Ni3CoSi2 [P21/m] by DFT (PBEsol) → lattice constant a 4.948 Å, lattice constant b 3.651 Å, lattice constant c 7.003 Å, density 7.644 g/cm³, mean distance to the nearest neighbour 2.290 Å, β of the conventional cell 90.23 °
BiPd [Cmc21], -0.5% biaxial strain in the (001) plane by DFT (PBE) → lattice constant a 8.879 Å, lattice constant b 7.284 Å, lattice constant c 10.83 Å, density 11.96 g/cm³, mean distance to the nearest neighbour 2.897 Å, shortest distance from Pd to its first shell of neighbours 2.887 Å; vs measured: BiPd (Cmc21): a = 8.707, b = 7.203, c = 10.662 Å (diffraction, on the paper's own axes); unstrained BiPd (sobolevskite, P63/mmc): density 11.88 g/cm³ (X-ray density)
Li5SbO5 [C2/m] by DFT (PBE) → lattice constant a 9.790 Å, lattice constant b 4.060 Å, lattice constant c 5.858 Å, density 3.567 g/cm³, mean distance to the nearest neighbour 1.984 Å, β of the conventional cell 109.0 °; vs measured: a = 9.724, b = 3.984, c = 5.792 Å (powder neutron diffraction, on the paper's own axes)
MoW2S6 [Cm], biaxially strained by +2.4% in the (001) plane by PBE+D3(BJ) → lattice constant a 12.47 Å, lattice constant b 3.232 Å, lattice constant c 9.484 Å, density 6.714 g/cm³, mean distance to the nearest neighbour 2.399 Å, shortest distance from W to its first shell of neighbours 2.392 Å
Al5Rh [Amm2], +1.5% [010] uniaxial strain by DFT (PBEsol) → lattice constant a 4.420 Å, lattice constant b 3.007 Å, lattice constant c 13.75 Å, density 4.321 g/cm³, mean distance to the nearest neighbour 2.660 Å, shortest distance from Al to its first shell of neighbours 2.607 Å
Ti2YKO6 [P4/mmm] by DFT (PBEsol) → lattice constant a 3.854 Å, lattice constant c 7.694 Å, density 4.645 g/cm³, mean distance to the nearest neighbour 2.073 Å
rock-salt RbF by DFT (PBE) → lattice constant a 5.741 Å, density 3.666 g/cm³, mean distance to the nearest neighbour 2.871 Å, shortest distance from Rb to another atom 2.871 Å; vs measured: a = 5.652 Å (fcc, 298 K), density 3.843 g/cm³ (rock salt, polycrystal)
Ta3Al5 [Pmmm], +1.2% biaxial strain in the (010) plane by DFT (r2SCAN) → lattice constant a 3.897 Å, lattice constant b 4.008 Å, lattice constant c 8.341 Å, density 8.638 g/cm³, mean distance to the nearest neighbour 2.779 Å, shortest distance from Al to its first shell of neighbours 2.749 Å
PbSiCSn [P3m1] by rVV10 → lattice constant a 3.307 Å, lattice constant c 27.43 Å, density 7.017 g/cm³, mean distance to the nearest neighbour 2.376 Å
cubic PbCsI3, at 1 GPa by DFT (PBEsol) → lattice constant a 6.155 Å, density 5.133 g/cm³, mean distance to the nearest neighbour 3.332 Å, shortest distance from Pb to its first shell of neighbours 3.078 Å, longest distance from Pb to its first shell of neighbours 3.078 Å, change in volume -5.017 %; vs measured: PbCsI3 (cubic perovskite, Pm-3m) at ambient pressure: a = 6.289 Å
SnTiS3Se [P3m1], biaxially strained by -4.5% in the (0001) plane by PBE+D3(BJ) → lattice constant a 3.394 Å, lattice constant c 11.85 Å, density 4.798 g/cm³, mean distance to the nearest neighbour 2.478 Å, shortest distance from Se to its first shell of neighbours 2.553 Å, longest distance from Se to its first shell of neighbours 2.553 Å
ordered AlP0.5Sb0.5 [R3m], 50% unlike-species pairs, Pm ordering by DFT (PBEsol) → lattice constant a 4.114 Å, lattice constant c 20.13 Å, density 3.485 g/cm³, mean distance to the nearest neighbour 2.449 Å
NbSiC2 [Pm], +1.2% biaxial strain in the (001) plane by DFT (r2SCAN) → lattice constant a 6.002 Å, lattice constant b 3.247 Å, lattice constant c 12.50 Å, density 4.942 g/cm³, mean distance to the nearest neighbour 1.936 Å, shortest distance from Nb to its first shell of neighbours 2.036 Å
Ba2Ni5Ge4 [C2/m] by DFT (r2SCAN) → lattice constant a 12.47 Å, lattice constant b 4.030 Å, lattice constant c 9.538 Å, density 6.774 g/cm³, mean distance to the nearest neighbour 2.500 Å, β of the conventional cell 118.6 °; vs measured: a = 12.523, b = 4.056, c = 9.503 Å (on the paper's own axes)
PtTa4C4Sn [P3m1], at 3 GPa by DFT (PBEsol) → lattice constant a 3.561 Å, lattice constant c 13.95 Å, density 11.77 g/cm³, mean distance to the nearest neighbour 2.127 Å, shortest distance from Pt to its first shell of neighbours 2.512 Å, longest distance from Pt to its first shell of neighbours 2.644 Å
ordered Ge0.875Si0.125 [C2/m], biaxially strained by +1% in the (001) plane by DFT (PBEsol) → lattice constant a 11.39 Å, lattice constant b 8.075 Å, lattice constant c 7.967 Å, density 4.861 g/cm³, mean distance to the nearest neighbour 2.438 Å, shortest distance from Ge to its first shell of neighbours 2.418 Å
NiLiSeTe [R3m], at 12 GPa by DFT (PBEsol) → lattice constant a 3.587 Å, density 7.207 g/cm³, mean distance to the nearest neighbour 2.420 Å, mean distance from the Li site to its 6 nearest neighbours 2.577 Å
ordered In0.75Ga0.25Te0.5Se0.5 [P3m1] by PBE+D3(BJ) → lattice constant a 4.104 Å, lattice constant c 16.89 Å, density 5.575 g/cm³, mean distance to the nearest neighbour 2.677 Å, shortest distance from Ga to its first shell of neighbours 2.605 Å, longest distance from Ga to its first shell of neighbours 2.690 Å
Ta2Fe2O6F [Imma] by PBE+U → lattice constant a 7.137 Å, lattice constant b 7.213 Å, lattice constant c 10.17 Å
Sr3Fe2O5Br2 [I4/mmm] by DFT (PBEsol) → lattice constant a 3.881 Å, lattice constant c 25.88 Å, density 5.233 g/cm³, mean distance to the nearest neighbour 2.284 Å; vs measured: a = 3.955, c = 25.415 Å (diffraction)
ordered Cd0.5Zn0.5S0.75Se0.25 [P3m1], biaxially strained by +1% in the (0001) plane by DFT (PBEsol) → lattice constant a 4.022 Å, lattice constant c 26.19 Å, density 4.804 g/cm³, mean distance to the nearest neighbour 2.406 Å, shortest distance from S to its first shell of neighbours 2.309 Å, longest distance from S to its first shell of neighbours 2.509 Å
AlCu2V6Ca3 [C2/m] by DFT (PBE) → lattice constant a 9.079 Å, lattice constant b 5.240 Å, lattice constant c 9.779 Å, β of the conventional cell 108.3 °
NaNbO3 [R3m], -0.8% uniaxial strain along [0001] by DFT (PBEsol) → lattice constant a 5.579 Å, lattice constant c 6.829 Å, density 4.435 g/cm³, mean distance to the nearest neighbour 2.006 Å, shortest distance from Na to its first shell of neighbours 2.529 Å, longest distance from Na to its first shell of neighbours 2.529 Å; vs measured: unstrained NaNbO3 (perovskite type): density 4.556 g/cm³ (X-ray cell volume)
Al3Co2NbTi2 [Pmm2], -3.6% [100] uniaxial strain by DFT (PBE) → lattice constant a 3.884 Å, lattice constant b 4.047 Å, lattice constant c 7.394 Å, density 5.536 g/cm³, mean distance to the nearest neighbour 2.582 Å, shortest distance from Nb to its first shell of neighbours 2.580 Å